Simulation summary

HSE06 predicts that a 2D sheet of PtTe₂ (platinum telluride) has a theoretical band gap of 1.14 eV.
When Al0.5In0.5N (alloy, wurtzite, P63mc) is measured, the optical gap is 2.56 eV (film, sputtered on sapphire, degenerate n-type 10^20-10^21 cm-3, Burstein-Moss shifted). HSE06@PBE predicts that InAlN₂ (indium aluminum nitride) (P3m1) (biaxially strained by +1% in the (0001) plane, cell otherwise fixed) has a theoretical band gap of 2.01 eV.
Measurements on unstrained Zr2AlC (P63/mmc) find a = 3.32, c = 14.56 Å and a density of 5.3 g/cm³ (theoretical density from lattice parameters). r2SCAN gives 211 MAX phase Zr₂AlC (biaxial ε∥ = -2%, (0001) plane) an a-axis lattice constant of 3.252 Å, a lattice parameter c of 14.75 Å, a ρ_calc of 5.442 g/cc, a ⟨dNN⟩ of 2.468 Å, a d_min(Zr–first shell) of 2.273 Å and a d_max from Zr to its first coordination shell of 2.273 Å.
PBEsol gives IrSb3 (Im-3) (remark: without LO-TO splitting) a maximum zone-center phonon frequency (no LO-TO splitting) of 214 cm⁻¹.
PBE predicts that AuBe5-type ZrNi₅ (biaxial ε∥ = -1.6%, (111) plane) (remark: doubtful) has a total magnetic moment per atom of 0.09 μB per atom.
PBEsol gives trirutile MgTa₂O₆ (+3.6% uniaxial deformation along [001], cell otherwise fixed) a ⟨dNN⟩ of 2.010 Å, a d_min(Ta–first shell) of 1.993 Å and a d_max from Ta to its first coordination shell of 2.021 Å.
In experiments on PbTiO3 (P4mm), the highest zone-centre phonon is 626.8 cm⁻¹ (tetragonal perovskite, ceramic, 300 K, unpolarised Raman). rev-vdW-DF2 predicts that tetragonal PbTiO3 (P4mm) (remark: without LO-TO splitting) has a maximum zone-center phonon frequency (no LO-TO splitting) of 644 cm⁻¹.
Experimentally, unstrained BaSnO3 (Pm-3m) has a volume of 13.87 Å³/atom (diffraction). PET-OMAD-S (machine-learned potential) gives cubic BaSnO₃ (biaxial ε∥ = +2.4%, (110) plane) an atomic volume of 14.5 A^3/atom.